Simulation summary

## scandium indium oxide (ScInO₃) (space group R3c, #161)
DFT-r2SCAN results
volume: 12.3 Å³/atom

## calcium hafnium antimonide (CaHfSb₂) (space group R3̄m, #166)
WC results
density of states within about 0.4 eV of the Fermi level: 0.262 states/eV per atom

## intermetallic IrGa (space group Pnma, #62)
PET-OMat-S (machine-learned potential) results
volume: 15.3 Å³/atom
measured: IrGa (Pm-3m): volume 13.55 Å³/atom (diffraction)

## scandium indium gallium sulfide (Sc₄InGaS₂) (space group P6̄m2, #187), 1:1 superlattice
DFT-r2SCAN results
density of states within about 0.4 eV of the Fermi level: 0.522 states/eV per atom

## chromium iron nitride (Cr₃Fe₃N₂) (space group P321, #150), 1:1 superlattice
DFT-r2SCAN results
remark: doubtful
energy of formation: -0.01 eV/atom

## RbCsKCu₃P₂ (space group R3̄m, #166), 2:2 superlattice
DFT-r2SCAN results
energy of formation: -0.38 eV/atom

## CuPt-ordered InGaAs₂
DFT (LDA) results
calculated band gap: 0.00 eV
measured: Ga0.5In0.5As (alloy, F-43m): band gap 0.72 eV (polycrystal, 300 K, direct, n = 5e16 to 2.5e18 cm-3, photoconductivity)

## purple plague (AuAl₂) (space group Fm3̄m, #225)
DFT-r2SCAN results
lattice constant a: 6.006 Å
density: 7.694 g/cm³
mean distance to the nearest neighbour: 2.601 Å
mean distance from Al to its 4 nearest neighbours: 2.601 Å
measured: a = 6 Å (face-centred cubic), density 7.71 g/cm³ (fcc, X-ray density from lattice constant)

## intermetallic Pt₂Cu₃Au₃ (space group P2/c, #13), 2:2 superlattice
PET-OMAD-S (machine-learned potential) results
shear modulus (Hill average): 45.02 GPa
Young's modulus (Hill average): 124.8 GPa
Poisson's ratio (Hill average): 0.387
longitudinal speed of sound in a polycrystal: 3.810 km/s
transverse speed of sound in a polycrystal: 1.639 km/s
elastic Debye temperature: 226.0 K

## strontium iron ruthenium oxide (Sr₂FeRuO₆) (space group Fm3̄m, #225)
OFR2 results
net moment: 0.46 μB/atom

## Ga₄AsPSb₂ (space group R3̄m, #166), 2:2 superlattice
MACE-MPA-0 (machine-learned potential) results
volume: 20.9 Å³/atom

## Au3GaTe2Se2 (space group Fmm2), 1 + 1 superlattice
OFR2 results
remark: doubtful: it includes the strain energy of another functional's geometry
energy of formation: -0.10 eV/atom

## ZrTiSe₂H₂Br₂ (space group R3m, #160), 2:2 superlattice
PET-OMAD-S+D3(BJ) (machine-learned potential) results
volume: 16.5 Å³/atom

## silver scandium sulfide (AgScS₂) (space group I4̄2d, #122)
DFT-HSE06 results
mean electron mass: 0.85 m_e

## intermetallic HfZrAl (space group Amm2, #38), 1:1 superlattice
LDA+SOC results
density of states within about 0.4 eV of the Fermi level: 0.895 states/eV per atom

## intermetallic TiNb₂Mo₃ (space group Cmmm, #65)
DFT-r2SCAN results
volume: 16.4 Å³/atom

## gadolinium iridium rhodium carbide (Gd₂Ir₃Rh₃C₂) (space group R3̄m, #166), 1:1 superlattice
MS-B86bl results
net moment: 1.40 μB/atom

## HfZrSn2S8 (space group P2/m), 1 + 1 superlattice
r2SCAN+D3(BJ) results
hole mass (harmonic mean over directions): 0.711 m_e
median energy of the optical transitions: 5.239 eV

## Nb₂Te₂S (space group C2/m, #12)
GAM results
remark: doubtful: it includes the strain energy of another functional's geometry
energy of formation: -0.24 eV/atom

## Sc₂VPO₈ (space group P2/c, #13), 2:2 superlattice
CHGNet 0.3.0 (machine-learned potential) results
shear modulus (Hill average): 45.76 GPa
Young's modulus (Hill average): 124.7 GPa
Poisson's ratio (Hill average): 0.362
longitudinal speed of sound in a polycrystal: 7.644 km/s
transverse speed of sound in a polycrystal: 3.553 km/s
elastic Debye temperature: 528.6 K

## Ga₂AsP (space group Pmc2₁, #26), 1:1 superlattice
DFT-r2SCAN results
volume: 21.5 Å³/atom

## Nb2Se3 (space group P21/m)
r2SCAN+D3(BJ) results
remark: doubtful: it includes the strain energy of another functional's geometry
energy of formation: -1.01 eV/atom

## RbHSO3 (space group P-1)
DFT-PBEsol results
volume: 14.9 Å³/atom

## intermetallic Mo₂CoCu (space group Pmm2, #25)
AM05 results
remark: doubtful: it includes the strain energy of another functional's geometry
energy of formation: 0.13 eV/atom

## tantalum niobium sulfide (TaNbS₄) (space group R3m, #160), 2:2 superlattice
DFT (LDA) results
energy of formation: -1.23 eV/atom

## palladium platinum silicide (PdPtSi) (space group P4/nmm, #129), 1:1 superlattice
AM05 results
volume: 15.1 Å³/atom

## intermetallic HfLi₂Au₂Hg (space group Cm, #8)
DFT-r2SCAN results
calculated band gap: 0.00 eV

## intermetallic ZrScCu₄Ag₆ (space group Pmm2, #25), 1:1 superlattice
DFT-r2SCAN results
mean distance from Zr to its 16 nearest neighbours: 3.057 Å

## Mn₂FeIr₂CoGa₂ (space group P4̄m2, #115)
DFT-PBEsol results
net moment: 0.89 μB/atom

## lithium silver phosphide (LiAgP₂) (space group Cc, #9)
MACE-MPA-0 (machine-learned potential) results
remark: doubtful
volume: 17.9 Å³/atom

## Pb₂SeS (space group P3̄m1, #164), 3:3 superlattice
DFT-PBEsol results
volume: 26.9 Å³/atom

## In₂SeS (space group P4/nmm, #129), 2:2 superlattice
SG4 results
density of states within about 0.4 eV of the Fermi level: 0.441 states/eV per atom